Calculated properties

With r²SCAN, we obtain for L12 Ag3In a volume of 18.4 Å³ per atom. Experiment gives it a volume of 17.79 Å³/atom (diffraction).

With rev-vdW-DF2, we obtain for hexagonal TiPtSi (No. 189) a volume of 14.9 Å³ per atom.

With MACE-MPA-0 (machine-learned potential), we obtain for orthorhombic TaMoIrPt (No. 47) a volume of 15.7 Å³ per atom.

Calculations on Mg3In (P63/mmc) with HSE06 yield a volume of 22.5 Å³ per atom.

With r2SCAN+rVV10, we obtain for hexagonal FrMnCl3 (No. 194) (remark: not the ground state) a volume of 28.6 Å³ per atom.

Calculations on monoclinic AuAsO2 (No. 11) with OFR2 yield a volume of 14.6 Å³ per atom.

Calculations on tetragonal LiLa2CuO2S2 (No. 115) (+1.6% isotropic strain within the (100) plane) with SevenNet-0 (machine-learned potential) yield a volume of 17.7 Å³ per atom.

Calculations on tetragonal Ca10CuAg (No. 139) with r²SCAN yield a volume of 36.1 Å³ per atom.

Calculations on rhombohedral NaClF2 (No. 166) with r²SCAN yield a volume of 16.8 Å³ per atom.

With AM05, we obtain for Hf2W3Mn (R-3m) a volume of 16.6 Å³ per atom.

With PET-MAD-S 1.6 (machine-learned potential), we obtain for tetragonal Nb4C3N (No. 123) a volume of 11.3 Å³ per atom.

Calculations on tetragonal ordered Ga0.2Al0.8N (No. 87) (at a pressure of 4 GPa) with PET-OMat-S+D3(BJ) (machine-learned potential) yield a volume of 8.3 Å³ per atom.

Calculations on monoclinic CaO2 (calcium peroxide) (No. 15) (-3% isotropic strain within the (001) plane) with PET-OMat-S (machine-learned potential) yield a volume of 12.3 Å³ per atom.

Calculations on tetragonal Na2HgO2 (No. 139) with GGA-PBEsol yield a volume of 15.4 Å³ per atom. Measurements on it find a volume of 15.58 Å³/atom (diffraction).

With HSE06, we obtain for Cd2Mg3S2Te3 (R3m) (+2% biaxial strain in the (0001) plane) a volume of 30.8 Å³ per atom.

With GGA-PBEsol, we obtain for monoclinic Be2ZnSe3 (No. 9) (+3.6% isotropic strain within the (001) plane) a volume of 19.6 Å³ per atom.

Calculations on monoclinic AlNbO4 (C2/m) with r2SCAN+D3(BJ)-ATM yield a volume of 11.7 Å³ per atom.

With SevenNet-0 (machine-learned potential), we obtain for monoclinic HgZn3SSe3 (No. 8) a volume of 24.4 Å³ per atom.

With PET-OMat-S (machine-learned potential), we obtain for TiVSn2O8 (Immm) a volume of 11.6 Å³ per atom.

Calculations on tetragonal Rb2ZrClI5 (No. 107) with r²SCAN yield a volume of 42.5 Å³ per atom.

Calculations on CdI2-type hafnium disulfide (ε_[11-20] = -4.5%, uniaxial) with PET-OMat-S+D3(BJ) (machine-learned potential) yield a volume of 20.9 Å³ per atom.

Calculations on tetragonal MgHgSi2As4 (No. 82) with HSE06 yield a volume of 23.7 Å³ per atom.

With GGA-PBEsol, we obtain for monoclinic MoIr5 (No. 10) a volume of 14.2 Å³ per atom.

Calculations on orthorhombic CdZn4S4Se (No. 44) with GGA-PBEsol yield a volume of 20.8 Å³ per atom.

Calculations on monoclinic SnZr2Se3Te3 (No. 8) with rVV10 yield a volume of 29.7 Å³ per atom.

With r2SCAN+rVV10, we obtain for CrSe2 (Pa-3) a volume of 18.8 Å³ per atom.

With SOGGA, we obtain for trigonal V3Re2WP6 (No. 162) a volume of 13.2 Å³ per atom.

Calculations on cubic Mn2CoSn (No. 216) (ε_[111] = +1.2%, uniaxial) with r²SCAN yield a volume of 15.0 Å³ per atom.

Calculations on MgIrCuGa (F-43m) with revTPSS yield a volume of 13.9 Å³ per atom.

Calculations on tetragonal ordered Sc0.5Al0.5N (No. 115) (-2% isotropic strain within the (001) plane) with WC yield a volume of 12.2 Å³ per atom.

Calculations on Sr2CuInO3S (P4/nmm) with HSE06 yield a volume of 16.3 Å³ per atom.

Calculations on orthorhombic ordered Cd0.5Hg0.5Te (No. 26) with GGA-PBEsol yield a volume of 34.4 Å³ per atom.